compound	symmetry	experiment	functional	calculated energy band gap [eV]
CsCl-type TcV	-	-	PBEsol	0.0
orthorhombic O2Pd	#58	-	HSE06	1.4
trigonal O9Ta2V4	#165	-	r2SCAN	1.1
rhombohedral ordered In0.5Al0.5Te	#160	-	r2SCAN+rVV10	0.9
monoclinic AsBF4Zn2	#5	-	HSE06	3.6
MnTiO3	Pnma	-	r2SCAN+U	2.0
hexagonal ClNa4O12V3Zn3	#173	-	DD-r2SCANH with r2SCAN's spin-orbit coupling	7.6
orthorhombic Ga2Te5	#36	Ga2Te5 (I4/m): smallest direct gap 1.36 eV (film, optical absorption corrected for scattering)	HSE06	1.2
hexagonal Ca3Ge2Mg6Si3	#176	-	HSE06	0.6
K2WMo2ReO12	P4/mmm	-	r2SCAN	0.0
triclinic Ir3RhS6	#2	-	HSE06	1.5
rhombohedral B2O6SrTi	#148	-	an optimally tuned hybrid with spin-orbit coupling	6.0
orthorhombic AlC3Y3	#62	-	HSE06	0.5
orthorhombic GeRu2Te	#26	-	r2SCAN+rVV10	0.0
NaLiBeF4	I-4	-	HSE06	9.8
Pb4ZrTi3O12	I4mm	-	HSE06	3.5